{"formula": "CdBiSb", "sg": "P1", "xc": "DFT (r2SCAN)", "bulk modulus [GPa]": 27}
{"formula": "Tb2Ti2O7", "sg": "Fd-3m", "xc": "DFT (r2SCAN)", "bulk modulus [GPa]": 208, "experimental value": "bulk modulus = 199 GPa (high-pressure X-ray diffraction)"}
{"formula": "wolframite-type NiMoO4", "sg": "P2/c", "xc": "DFT (r2SCAN)", "bulk modulus [GPa]": 168}
{"formula": "NdZnAsO", "sg": "P4/nmm", "xc": "r2SCAN+rVV10", "bulk modulus [GPa]": 82}
{"formula": "Sr3Rh4Sn4", "sg": "I-43m", "xc": "DFT (r2SCAN)", "bulk modulus [GPa]": 86}
{"formula": "LaRhSb", "sg": "Pnma", "xc": "DFT (r2SCAN)", "bulk modulus [GPa]": 98}
{"formula": "Sc5Se2", "sg": "C2/c", "xc": "r2SCAN+rVV10", "bulk modulus [GPa]": 71}
{"formula": "Th2OsI", "sg": "R-3m", "xc": "r2SCAN+rVV10", "bulk modulus [GPa]": 60}